Formula; Space group; experiment; Functional; Remark; Result
rhombohedral WMnF6; R-3; -; r2SCAN+U; -; "max. atomic moment 4.27 μ_B; μ_0M_s 0.31 T; energy change from FM to the most stable non-FM ordering -18.2 meV per magnetic atom"
tetragonal copper cobaltite (CuCo2O4); I4_1/amd; -; r2SCANh; -; "max. atomic moment 0.69 μ_B; μ_0M_s 0.00 T; energy change from FM to the most stable non-FM ordering -12 meV per magnetic atom"
triclinic VCuF7; P-1; -; r2SCAN+U; -; "max. atomic moment 0.73 μ_B; μ_0M_s 0.00 T; energy change from FM to the most stable non-FM ordering -75 meV per magnetic atom"
thortveitite-type copper pyroarsenate; -; -; DFT (r2SCAN); -; "max. atomic moment 0.69 μ_B; μ_0M_s 0.00 T; energy change from FM to the most stable non-FM ordering -20 meV per magnetic atom"
Zn3W5N8; R3m; -; DFT (r2SCAN); -; "max. atomic moment 1.07 μ_B; μ_0M_s 0.15 T; magnitude of the spin polarisation P at the Fermi energy 28 %; energy change from FM to the most stable non-FM ordering 9 meV per magnetic atom"
Cs2ReBr6; Fm-3m; -; DFT (r2SCAN); -; "max. atomic moment 1.99 μ_B; μ_0M_s 0.00 T; energy change from FM to the most stable non-FM ordering -8 meV per magnetic atom"
Cr3Ga; R-3m; -; r2SCAN+rVV10; -; "max. atomic moment 2.47 μ_B; μ_0M_s 0.00 T; energy change from FM to the most stable non-FM ordering -242 meV per magnetic atom"
cubic Be4MnV; F-43m; -; DFT (PBE); -; "max. atomic moment 1.13 μ_B; μ_0M_s 0.00 T; magnitude of the spin polarisation P at the Fermi energy 82 %"
cubic AuMn3N; Pm-3m; -; DFT (r2SCAN); the magnetic order is undecided; "max. atomic moment 3.29 μ_B; μ_0M_s 1.98 T; magnitude of the spin polarisation P at the Fermi energy 19 %; energy change from FM to the most stable non-FM ordering 2 meV per magnetic atom"
tetragonal FeCoSr2O6; P4_2/mnm; SrFe0.5Co0.5O3 (alloy, Pm-3m): saturation moment per atom = 0.604 μB; r2SCAN+U; -; "max. atomic moment 3.33 μ_B; μ_0M_s 0.72 T; magnitude of the spin polarisation P at the Fermi energy 42 %; energy change from FM to the most stable non-FM ordering 36 meV per magnetic atom"
ThMnAl; P4/nmm; -; DFT (r2SCAN); -; "max. atomic moment 3.69 μ_B; μ_0M_s 0.00 T; magnitude of the spin polarisation P at the Fermi energy 0.0 %; energy change from FM to the most stable non-FM ordering -90 meV per magnetic atom"
tetragonal iron telluride (FeTe); I-4m2; FeTe (P4/nmm): ordered moment = 2 μB (for Fe, approximate, slightly off-stoichiometric); DFT (r2SCAN); -; "max. atomic moment 3.27 μ_B; μ_0M_s 0.00 T"
hexagonal WTi2N3; P-62m; -; DFT (r2SCAN); -; "max. atomic moment 0.09 μ_B; μ_0M_s 0.12 T; magnitude of the spin polarisation P at the Fermi energy 42 %; energy change from FM to the most stable non-FM ordering 1.3 meV per magnetic atom"
monoclinic Ti2MnBr6; C2/m; -; r2SCAN+U+rVV10; -; "max. atomic moment 4.55 μ_B; μ_0M_s 0.00 T"
orthorhombic potassium manganate (K2MnO4); Pnma; -; r2SCAN+U; the magnetic order is undecided; "max. atomic moment 0.81 μ_B; μ_0M_s 0.10 T; energy change from FM to the most stable non-FM ordering 0.0 meV per magnetic atom"
MnFeSb; F-43m; -; DFT (r2SCAN); -; "max. atomic moment 3.94 μ_B; μ_0M_s 0.43 T; magnitude of the spin polarisation P at the Fermi energy 95 %; energy change from FM to the most stable non-FM ordering -172.7 meV per magnetic atom"